Computed values

1. beta-mercuric sulfide [F-43m], in the unit cell of CdS: r²SCAN Voigt–Reuss–Hill shear modulus 11.27 GPa, VRH-averaged elastic modulus E 32.09 GPa, elastic modulus C11 76.69 GPa, elastic modulus C12 65.81 GPa, elastic modulus C44 18.29 GPa, isotropic Poisson ratio (VRH) 0.423 [experiment: unstrained HgS (cubic, F-43m): C11 = 81.3 GPa, C12 = 62.2 GPa; unstrained HgS (β, F-43m): C44 = 26.4 GPa (300 K)]
2. Fe4CoNi3 [P4mm]: PET-OMat-S (machine-learned potential) formation energy from the elements 0.00 eV atom⁻¹
3. rock-salt NaCl [Fm-3m], external pressure of 1 GPa: HSE06@PBE computed bandgap 6.66 eV [experiment: NaCl (Fm-3m) at ambient pressure: band gap = 8.5 eV]
4. GaAlN2 [P4/mmm], +1.6% biaxial strain in the (001) plane: WC (remark: doubtful) avg. in-plane stress (+ = tension) 5.926 GPa